Formula & Symmetry & System & Method & Result & lab value \\
\hline
ordered W0.75Mo0.25C & P-6m2 & - & DFT (PBE) & calculated density 13.76 g/cm^3; energy relative to competing phases 1 meV atom⁻¹; cohesive energy (E_coh) 8.01 eV per atom; N(E_F) 0.18 per eV per atom & - \\
PdRb2I2Br4 & I4/mmm & - & r2SCAN+rVV10 & enthalpy of formation -1.05 eV per atom & - \\
Fe2Co3Ca3O12 & Pm & - & r2SCAN+U & calculated density 4.85 g/cm^3; energy relative to competing phases 120 meV atom⁻¹; N(E_F) 0.14 per eV per atom & - \\
AgTlSe & Pnma & - & DFT (PBE) & enthalpy of formation -0.24 eV per atom & formation enthalpy = -74.3 kJ/mol (298 K, EMF) \\
RuCrSr2O6 & P4/mmm & - & r2SCAN+U & enthalpy of formation -2.44 eV per atom & - \\
Ru4CaB4 & P4_2/n & - & DFT (PBE) & calculated density 7.21 g/cm^3; energy relative to competing phases -34 meV atom⁻¹; cohesive energy (E_coh) 6.35 eV per atom; N(E_F) 0.89 per eV per atom & - \\
Mo5SiB2 & I4/mcm & - & DFT (PBE) & enthalpy of formation -0.41 eV per atom & - \\
TaOF3 & P-1 & - & r2SCAN+rVV10 & calculated energy band gap 4.48 eV & - \\
scandium(III) sulfide & Fddd & treated as non-magnetic & DFT (r2SCAN) & enthalpy of formation -2.20 eV per atom & Sc2S3 (Fddd): formation enthalpy = -1171.5 kJ/mol (298 K) \\
MnNi2Pd & P4/mmm & - & DFT (r2SCAN) & net magnetic moment μ 1.37 μB/atom & - \\
Pd8B & P-3m1 & - & DFT (r2SCAN) & calculated density 11.14 g/cm^3; energy relative to competing phases 37 meV atom⁻¹; cohesive energy (E_coh) 4.45 eV per atom; N(E_F) 1.05 per eV per atom & - \\
Mn3O6H2 & C2 & - & r2SCAN+U & calculated density 4.56 g/cm^3; energy relative to competing phases 12 meV atom⁻¹ & - \\